Q: What does PBE+D3(BJ) give for substitutional Ga on the In site (site 1 of 2) in γ-InSe (R3m) (1 in 14)?
A: The cell length a is 4.002 angstrom, the cell length c is 24.92 angstrom, the average nearest-neighbor distance at the 4-coordinate dopant site is 2.531 angstrom and the change in cell volume per atom is -1.093 %.

Task: estimate the DFT (PBEsol) result for substitutional O on the N site in willemite-II Si3N4 (I-43d) (1 in 16).
Answer: cell length a 6.473 angstrom, average nearest-neighbor distance at the 3-coordinate dopant site 1.820 angstrom and change in cell volume per atom 0.737 %

Q: What does DFT (PBE) give for substitutional Cu on the Zn site in ZnMgO2 (P-4m2) (1 in 8)?
A: The cell length a is 3.269 angstrom, the cell length c is 4.578 angstrom, the average nearest-neighbor distance at the 4-coordinate dopant site is 2.014 angstrom and the change in cell volume per atom is -0.104 %.

Q: What does DFT (PBEsol) give for substitutional Bi on the Ta site (3-fold site) in TiTaN2 (P-6) (11.1% Bi)?
A: The cell length a is 5.169 angstrom, the cell length c is 5.650 angstrom, the average nearest-neighbor distance at the 3-coordinate dopant site is 2.353 angstrom and the change in cell volume per atom is 1.798 %.

Task: estimate the DFT (PBEsol) result for Rb substituting for Ba in cubic BaSnO3 (Pm-3m) (1 in 7).
Answer: cell length a 4.137 angstrom, average nearest-neighbor distance at the 12-coordinate dopant site 2.997 angstrom and change in cell volume per atom 0.178 %

Q: What does DFT (PBEsol) give for Al3SbAs2 (P3m1) (remark: doubtful)?
A: The cell length a is 4.129 angstrom, the cell length c is 10.13 angstrom and the mean distance to the closest neighbouring atom is 2.492 angstrom.

Q: What does DFT (PBEsol) give for substitutional Co on the Pd site in Ni2Pd (P-3m1) (11.1% Co)?
A: The cell length a is 2.580 angstrom, the cell length c is 6.157 angstrom, the average nearest-neighbor distance at the 12-coordinate dopant site is 2.555 angstrom and the change in cell volume per atom is -1.323 %.

Q: What does DFT (PBE) give for Cd3HgZnTe5 (R3m)?
A: The cell length a is 4.622 angstrom, the cell length c is 56.75 angstrom, the ρ_calc is 5.889 g/cm3, the mean distance to the closest neighbouring atom is 2.811 angstrom and the minimum interatomic distance is 2.683 angstrom.

Task: estimate the r2SCAN+D3(BJ) result for SnGeSSe3 (P3m1).
Answer: cell length a 3.669 angstrom and cell length c 12.23 angstrom

Task: estimate the DFT (PBEsol) result for TiMoSi2 (P-6m2).
Answer: cell length a 2.925 angstrom, cell length c 7.865 angstrom, ρ_calc 5.699 g/cm3, mean distance to the closest neighbouring atom 2.571 angstrom and minimum interatomic distance 2.550 angstrom

Task: estimate the r2SCAN+D3(BJ) result for substitutional P on the S site in 3R-Nb2CS2 (1 in 14).
Answer: cell length a 3.273 angstrom, cell length c 25.43 angstrom, average nearest-neighbor distance at the 3-coordinate dopant site 2.510 angstrom and change in cell volume per atom -0.373 %

Q: What does DFT (r2SCAN) give for Ta2W2Ge3Si5 (Pm)?
A: The cell length a is 4.663 angstrom, the b is 4.642 angstrom and the cell length c is 8.062 angstrom.

Q: What does DFT (PBE) give for rhombohedral BiFeO3 (R3c)?
A: The cell length a is 5.619 angstrom and the cell length c is 14.01 angstrom.
Experiment gives it a = 5.58, c = 13.9 Å (rhombohedral R3c perovskite, 298 K, hexagonal axes).

Task: estimate the DFT-LDA result for Ni2PtFe (Pmmm).
Answer: cell length a 2.582 angstrom, b 3.474 angstrom, cell length c 5.174 angstrom, ρ_calc 13.18 g/cm3, mean distance to the closest neighbouring atom 2.462 angstrom and minimum interatomic distance 2.402 angstrom

Q: What does DFT (r2SCAN) give for substitutional Sn on the B site in LiBSiO4 (I-4) (1 in 5)?
A: The cell length a is 4.459 angstrom, the cell length c is 7.346 angstrom, the average nearest-neighbor distance at the 4-coordinate dopant site is 2.053 angstrom and the change in cell volume per atom is 10.95 %.

Task: estimate the DFT (PBEsol) result for B2 AuMg (Pm-3m).
Answer: cell length a 3.257 angstrom
In experiments on AuMg (Pm-3m), a = 3.259 Å (diffraction).

Task: estimate the DFT (r2SCAN) result for Zn4MgTe5 (Cm).
Answer: cell length a 7.560 angstrom, b 4.365 angstrom and cell length c 18.09 angstrom

Task: estimate the DFT (PBE) result for substitutional Cl on the S site (next to 2 Al and 1 Ga) in Al2Ga2Se3S3 (P1) (16.7% Cl).
Answer: cell length a 7.005 angstrom, b 6.852 angstrom, cell length c 7.295 angstrom, average nearest-neighbor distance at the 3-coordinate dopant site 2.716 angstrom and change in cell volume per atom 4.865 %

Task: estimate the DFT (PBEsol) result for V substituting for Hf (site 2 of 2) in Hf3ZrO8 (Amm2) (1 in 6).
Answer: cell length a 3.556 angstrom, b 7.133 angstrom, cell length c 10.11 angstrom, average nearest-neighbor distance at the 4-coordinate dopant site 1.852 angstrom and change in cell volume per atom -1.639 %

Task: estimate the DFT (PBEsol) result for substitutional In on the Sn site (site 1 of 4) in Sn4Ge9Si3 (P3m1) (8.33% In).
Answer: cell length a 4.118 angstrom, cell length c 27.26 angstrom, average nearest-neighbor distance at the 4-coordinate dopant site 2.585 angstrom and change in cell volume per atom -0.124 %

Q: What does DFT (PBE) give for SnGe2SiO8 (Cmm2)?
A: The cell length a is 6.313 angstrom, the b is 6.433 angstrom and the cell length c is 5.899 angstrom.

Q: What does PBE+D3(BJ) give for substitutional W on the Mo site (next to 6 Se) in Mo2SSe3 (P3m1) (1 in 8)?
A: The cell length a is 3.243 angstrom, the cell length c is 12.55 angstrom, the average nearest-neighbor distance at the 6-coordinate dopant site is 2.523 angstrom and the change in cell volume per atom is 0.094 %.

Task: estimate the DFT (PBEsol) result for AlIn2Cu3O6 (C2/m).
Answer: cell length a 11.58 angstrom, b 3.137 angstrom, cell length c 9.399 angstrom, ρ_calc 6.048 g/cm3, mean distance to the closest neighbouring atom 1.894 angstrom and conventional unit-cell parameter β 119.1 °

Task: estimate the rev-vdW-DF2 result for substitutional Ga on the Pt site in PtTiS2Se2 (P-3m1) (1 in 4).
Answer: cell length a 3.546 angstrom, cell length c 10.93 angstrom, average nearest-neighbor distance at the 6-coordinate dopant site 2.457 angstrom and change in cell volume per atom -0.892 %

Q: What does DFT (PBE) give for substitutional Ge on the Al site (5-fold site) in Al2O3 (R3m) (1 in 14)?
A: The cell length a is 3.064 angstrom, the cell length c is 17.61 angstrom, the average nearest-neighbor distance at the 5-coordinate dopant site is 1.952 angstrom and the change in cell volume per atom is 2.571 %.

Q: What does DFT (PBE) give for antiperovskite ZnFe3C?
A: The cell length a is 3.773 angstrom, the ρ_calc is 7.572 g/cm3, the mean distance to the closest neighbouring atom is 2.043 angstrom and the average nearest-neighbor distance around Zn (CN = 12) is 2.668 angstrom.

Q: What does DFT (PBEsol) give for substitutional Mo on the Mn site in AlMn2B2 MAB phase (25% Mo)?
A: The cell length a is 2.912 angstrom, the b is 11.11 angstrom, the cell length c is 2.933 angstrom, the average nearest-neighbor distance at the 6-coordinate dopant site is 2.224 angstrom and the change in cell volume per atom is 7.380 %.

Q: What does r2SCAN+D3(BJ) give for Sn2S3Se (Cm)?
A: The cell length a is 24.95 angstrom, the b is 3.704 angstrom, the cell length c is 6.403 angstrom, the ρ_calc is 4.791 g/cm3, the mean distance to the closest neighbouring atom is 2.592 angstrom and the conventional unit-cell parameter β is 104.8 °.

Q: What does DFT (PBEsol) give for a Pt substitutional (site 2 of 2) in 4H-Ag (1 in 36)?
A: The cell length a is 2.871 angstrom, the cell length c is 9.320 angstrom, the average nearest-neighbor distance at the 12-coordinate dopant site is 2.852 angstrom and the change in cell volume per atom is -0.440 %.

Task: estimate the r2SCAN+D3(BJ) result for TiZr2Se6 (C2/m).
Answer: cell length a 13.83 angstrom, b 3.711 angstrom and cell length c 8.864 angstrom

Q: What does DFT (PBE) give for substitutional Pt on the Ni site in beta-AlNi (1 in 16)?
A: The cell length a is 2.907 angstrom, the average nearest-neighbor distance at the 8-coordinate dopant site is 2.583 angstrom and the change in cell volume per atom is 1.462 %.

Task: estimate the DFT (PBEsol) result for InPd2Sb (P4/mmm).
Answer: cell length a 4.654 angstrom and cell length c 3.341 angstrom